First-principles data

Q: What does r2SCAN give for SnPbSi2CGe3 [Pmm2, no. 25] (1 + 1 superlattice)?
A: The volume is 22 Å^3/atom.

Q: What does PET-OMat-S (machine-learned potential) give for Zr2TaNbC2N2 [Pm] (1 + 1 superlattice)?
A: The VRH shear modulus G is 147.8 GPa, the VRH-averaged elastic modulus E is 371.9 GPa, the Poisson's ratio (Hill) is 0.258, the polycrystalline P-wave velocity is 7.124 km s⁻¹, the aggregate shear-wave velocity VS is 4.067 km s⁻¹ and the Debye temperature derived from elastic moduli is 590.9 K.

Task: estimate the MACE-MPA-0 (machine-learned potential) result for Ti2Cr2CN3 [Cmm2, no. 35] (2 + 2 superlattice).
Answer: bulk elastic modulus 225 GPa

Task: estimate the PBE result for Ti2TaVMo2 [Imm2, no. 44] (1 + 1 superlattice).
Answer: calculated Eg 0.0 eV

Q: What does PET-OMat-S (machine-learned potential) give for Ti2TaCrC2 [P6_3/mmc, no. 194]?
A: The heat of formation is -0.5 eV/atom.

Task: estimate the PBE result for Co2Ni2CuPd [P3m1, no. 156] (2 + 2 superlattice).
Answer: calculated Eg 0.0 eV

Task: estimate the PET-OMat-S (machine-learned potential) result for ThBi3 [Pm-3m].
Answer: bulk elastic modulus 59 GPa

Task: estimate the rev-vdW-DF2 result for an isolated sheet of MoS2 (two layers, turned 180°, S over Mo).
Answer: electron affinity 4.5 eV

Q: What does LDA give for a sheet of WS2 (two layers, turned 180°, S over W)?
A: The ionization energy is 5.5 eV.

Task: estimate the PBE result for SbTe4 [P4/mcc, no. 124].
Answer: volume 34 Å^3/atom

Q: What does rev-vdW-DF2 give for Sn2Ge2SSe3 [Pm, no. 6] (2 + 2 superlattice)?
A: The volume is 25 Å^3/atom.

Q: What does LDA give for ordered LiCl0.5Br0.5 [Pmc2_1, no. 26]?
A: The heat of formation is -2.0 eV/atom.

Q: What does PBE+D3(BJ) give for Pb2SiGeC4 [P3m1] (1 + 1 superlattice)?
A: The directionally averaged hole effective mass (harmonic mean) is 0.146 m0.

Q: What does SevenNet-0 (machine-learned potential) give for CuNiInSb [P2_1, no. 4] (2 + 2 superlattice)?
A: The heat of formation is -0.1 eV/atom.

Q: What does PBE+D3(BJ) give for an isolated sheet of InS (two layers, turned 180°, S over a hollow)?
A: The electron affinity is 4.7 eV.

Task: estimate the PBE result for Cs2Na2TeS [P2_1/m, no. 11] (2 + 2 superlattice).
Answer: effective mass of electrons 0.25 m0

Task: estimate the PBEsol result for TiHfS4 [Cmmm].
Answer: heat of formation -1.3 eV/atom

Q: What does LDA give for an isolated sheet of GeSb2Te4 (two layers, turned 180°, Te over Te) (remark: doubtful)?
A: The ionization energy is 4.2 eV.

Task: estimate the optB88-vdW result for NbMoSe2S2 [P-6m2, no. 187] (2 + 2 superlattice).
Answer: calculated Eg 0.0 eV

Task: estimate the LDA (VWN) result for FeCoPdNi [Pmmm, no. 47].
Answer: magnetic moment per atom 1.4 μB/atom
Experiment gives FeCoPdNi (alloy, Fm-3m) a saturation moment per atom of 1.453 μB (50 K, isothermal magnetization).

Task: estimate the PBEsol result for TiSnSe4 [P2221] (2 + 2 superlattice).
Answer: volume 28 Å^3/atom

Q: What does WC give for MnP [Pnma, no. 62]?
A: The magnetic moment per atom is 0.6 μB/atom.
In the lab, it shows a saturation moment per atom of 0.65 μB (MnP type, saturation magnetisation).

Task: estimate the PBE+D3(BJ) result for an isolated sheet of InTe (two layers, parallel, Te over Te).
Answer: electron affinity 4.0 eV

Q: What does PBE give for Pb4C2SnGe [P3m1, no. 156] (1 + 1 superlattice)?
A: The DOS within ~0.4 eV of EF is 0.370 states/eV per atom.

Q: What does SCAN give for CsInCl3 [Fm-3m, no. 225]?
A: The directionally averaged hole effective mass (harmonic mean) is 0.711 m0.

Q: What does r2SCAN give for HfSnGeSiO8 [Cmmm, no. 65] (2 + 2 superlattice)?
A: The heat of formation is -2.5 eV/atom.

Task: estimate the PBEsol result for W2CrMoN4 [P-3m1, no. 164] (1 + 1 superlattice) (remark: doubtful).
Answer: volume 10 Å^3/atom

Q: What does PBEsol give for CdPbHg2Se4 [P3m1] (1 + 1 superlattice) (remark: doubtful: the gap is so narrow that the bands may be inverted)?
A: The directionally averaged hole effective mass (harmonic mean) is 0.184 m0.

Q: What does r²SCAN+D3(BJ) give for Al4SbAsBi2 [P-4m2, no. 115] (1 + 1 superlattice)?
A: The directionally averaged hole effective mass (harmonic mean) is 0.133 m0.

Task: estimate the GLLB-SC result for Cd2ZnSeSTe [Pmm2, no. 25] (1 + 1 superlattice).
Answer: calculated Eg 1.1 eV

Task: estimate the PBEsol result for Mg2RbAgF6 [P4/mmm] (2 + 2 superlattice) (remark: doubtful).
Answer: directionally averaged hole effective mass (harmonic mean) 3.229 m0

Task: estimate the PBE+D3(BJ) result for ZrSnSe2S2 [P3m1] (2 + 2 superlattice).
Answer: directionally averaged hole effective mass (harmonic mean) 0.340 m0